Computed values

[MACE-MPA-0 (machine-learned potential)] CrTi₂TaC₄ (space group Cmmm), uniaxial strain ∥ [001]: +2%: average volume per atom = 10.0 Å3/atom
[DFT (PBEsol)] B2 AgZn: average volume per atom = 15.2 Å3/atom [experiment: volume = 15.72 Å³/atom (diffraction)]
[DFT (PBE)] GeBiSbS₄ (space group I4̄m2): average volume per atom = 24.3 Å3/atom
[SevenNet-l3i5+D3(BJ) (machine-learned potential)] Sr2TiN2Br2 (space group I4/mmm), at 5 GPa: average volume per atom = 18.1 Å3/atom
[MACE-MPA-0 (machine-learned potential)] TbAg₂Ga (space group Fm3̄m): average volume per atom = 20.2 Å3/atom
[PET-MAD-S 1.6 (machine-learned potential)] Pt6InAs (space group P4/mmm): average volume per atom = 15.8 Å3/atom
[SevenNet-l3i5+D3(BJ) (machine-learned potential)] alpha-quartz SiO₂: average volume per atom = 12.6 Å3/atom [experiment: volume = 12.56 Å³/atom (298 K, diffraction)]
[PET-OMat-S (machine-learned potential)] MgLuIn₃Tl₃ (space group P4̄m2): average volume per atom = 26.2 Å3/atom
[MACE-MPA-0 (machine-learned potential)] Sr₂HfRuO₆ (space group C2/m): average volume per atom = 13.3 Å3/atom
[PET-MAD-S 1.6 (machine-learned potential)] NbAl2 (space group P6/mmm): average volume per atom = 16.1 Å3/atom
[MACE-MPA-0+D3(BJ) (machine-learned potential)] In3GaSe3S (space group P3m1), -1% biaxial strain in the (0001) plane: average volume per atom = 27.8 Å3/atom
[DFT-LDA] Ca3Ag3PBi2 (space group P-6): average volume per atom = 22.5 Å3/atom